1. C17H10FN3O2 (P-1), under an applied pressure of 1.5 GPa: rVV10 a 5.482 angstrom, cell parameter along the b axis 7.058 angstrom, lattice parameter c 15.51 angstrom, mass density 1.728 g/cc, mean nearest-neighbour (NN) spacing 1.189 angstrom, distance from fluorine to the closest atom in its first coordination shell 1.379 angstrom [experiment: C17H10FN3O2 (P-1): a = 5.803, b = 7.565, c = 15.752 Å (single crystal, 293 K, single-crystal X-ray diffraction, on the paper's own axes)]
2. tricalcium tungstate (Ca3WO6) (P2_1/c): DFT-r2SCAN 50th-percentile optical transition energy 8.392 eV
3. C2H12Ga2N2 (P21/c), at 0.5 GPa: HSE06+D3 calculated electronic band gap 6.04 eV
4. zinc titanium nitride (ZnTiN2) (I-42d): DFT-HSE06 (remark: doubtful: it includes the strain energy of another functional's geometry) E_form -0.99 eV per atom
5. RhCuAl3 (I4mm): DFT-PBEsol E_form -0.50 eV per atom
6. AgZnTe2 (Fdd2): BEEF-vdW DOS within ~0.4 eV of EF 0.585 states/eV per atom
7. GeSc2S4 (Cmme): DFT-r2SCAN electron effective mass 0.62 m0
8. Sn3Nb2SSe9 (P3m1): rev-vdW-DF2 calculated electronic band gap 0.00 eV
9. tungsten monophosphide (WP) (I4_1md): DFT-r2SCAN DOS within ~0.2 eV of EF 0.506 states/eV per atom, avg. Fermi velocity vF 4.972 10⁵ m/s, structural energy difference relative to the Pnma form 12.16 meV/atom
10. FeIr4Cd3 (P4/mmm): DFT-PBEsol net magnetization 0.49 μB/atom
11. MoRh (Pmma): DFT-r2SCAN mass density 11.40 g/cc, mean nearest-neighbour (NN) spacing 2.706 angstrom, a 13.33 angstrom, cell parameter along the b axis 2.727 angstrom, lattice parameter c 4.782 angstrom, average Mo-site bond length (12 nearest neighbors) 2.736 angstrom
12. indium(II) selenide (InSe) (C2/m), -1.5% (100) biaxial strain: r2SCANh (remark: doubtful: the k-points may have missed a band edge, or a crossing of bands) calculated direct band gap 2.273 eV [experiment: unstrained InSe (rhombohedral, R3m): smallest direct gap = 1.35 eV]
13. LiScHf2O6 (R3): DFT-r2SCAN E_form -3.63 eV per atom
14. Fr3YLu2S6 (C2/m), under an applied pressure of 1 GPa: DFT-PBEsol volume per atom 27.3 Å^3/atom
15. VMnAl2 (P4/mmm), +1.5% (001) biaxial strain: DFT-PBEsol net magnetization 0.52 μB/atom
16. K3MoS4 (I-43m): WC net magnetization 0.11 μB/atom
17. SnGeSe2 (R-3m), +3% uniaxial strain along [11-20]: mBEEF volume per atom 24.9 Å^3/atom
18. PbSnZnSe3 (I4mm): DFT-r2SCAN a 4.249 angstrom, lattice parameter c 17.45 angstrom, mass density 6.622 g/cc, mean nearest-neighbour (NN) spacing 2.593 angstrom, distance from zinc to the closest atom in its first coordination shell 2.444 angstrom, longest Zn bond length in the first coordination shell 2.475 angstrom
19. Sn3Ge3Se5Te (P4mm): AM05 E_form -0.29 eV per atom
20. Co2CuAl (P4/mmm): DFT (LDA) DOS within ~0.2 eV of EF 0.892 states/eV per atom, avg. Fermi velocity vF 2.061 10⁵ m/s, DOS spin polarization near EF -57.93 %, largest atomic spin magnetic moment 0.550 μ_B
21. Ba3GeSe4 (P4/mmm), lattice parameters set to Ba3GeS4 values: DFT-r2SCAN calculated direct band gap 1.352 eV
22. Co2Ir2CuRu2 (Pm): DFT-r2SCAN DOS within ~0.4 eV of EF 0.952 states/eV per atom, DOS spin polarization near EF -16.38 %, largest atomic spin magnetic moment 2.069 μ_B
23. calcium molybdenum oxide (CaMoO4) (P4/nbm): DFT-HSE06 photon energy at which the absorption coefficient reaches 10 μm⁻¹ 5.105 eV, reflectance at 589 nm 13.04 %, refractive index at 589 nm 2.130, optical extinction coefficient at a wavelength of 589 nm 0.000, refractive index at 193 nm 2.098, optical extinction coefficient at a wavelength of 193 nm 1.413 [experiment: CaMoO4 (powellite, tetragonal, I41/a): refractive index = 1.974 (at 589 nm)]
24. rhombohedral elemental phosphorus: DFT (LDA) reflectance at 589 nm 62.64 %, refractive index at 589 nm 4.576, optical extinction coefficient at a wavelength of 589 nm 4.231, refractive index at 193 nm 0.992, optical extinction coefficient at a wavelength of 193 nm 3.134 [experiment: P (white, cubic, I-43m): refractive index = 2.1463]
25. iron(IV) chloride (FeCl4) (I-42m): DFT (LDA) net magnetization 0.80 μB/atom
26. Co3Pt5 (Pmm2): optB88-vdW DOS within ~0.2 eV of EF 1.153 states/eV per atom, DOS spin polarization near EF -40.34 %, largest atomic spin magnetic moment 1.896 μ_B
27. Mo2Cr2C3 (C2/m), lattice parameters set to Ti2Cr2C3 values: DFT-r2SCAN DOS within ~0.2 eV of EF 0.639 states/eV per atom
28. Sc4RhNi2Ga (R-3m): MACE-MPA-0 (machine-learned potential) stiffness matrix element C44 45.18 GPa, Poisson's ratio (Voigt–Reuss–Hill average) 0.303, polycrystalline longitudinal sound velocity 5.323 km/s, transverse acoustic velocity vT in polycrystalline form 2.831 km/s, Debye temperature ΘD from the average sound velocity 366.7 K
29. VZrPtS6 (P3m1): r2SCAN+D3(BJ) calculated electronic band gap 0.00 eV
30. BaTaP2 (R-3m): DFT-PBEsol stiffness matrix element C13 69.58 GPa, stiffness matrix element C33 179.1 GPa, stiffness matrix element C44 82.67 GPa, Poisson's ratio (Voigt–Reuss–Hill average) 0.259, polycrystalline longitudinal sound velocity 4.728 km/s, transverse acoustic velocity vT in polycrystalline form 2.697 km/s
31. Ba2MnZnO2SeS (P3m1), no spin: DFT-r2SCAN volume per atom 21.2 Å^3/atom
32. CaCu2Ga (R-3m), lattice parameters set to CaCu2Al values: DFT-PBEsol Debye temperature ΘD from the average sound velocity 308.4 K